DFT results

compound & symmetry & system & theory & remark & result & observed \\
\hline
hexagonal HgTe & P63/mmc & under 4 GPa pressure & DFT (r2SCAN) & doubtful: two programs disagree under PBEsol & R(589 nm) 32.58 %; imaginary part of the refractive index at 589 nm 0.986 & - \\
orthorhombic ScOBr & Pmmn & - & DFT (LDA) & - & atomic volume 19 Å^3/atom & volume = 20.36 Å³/atom (293 K, diffraction) \\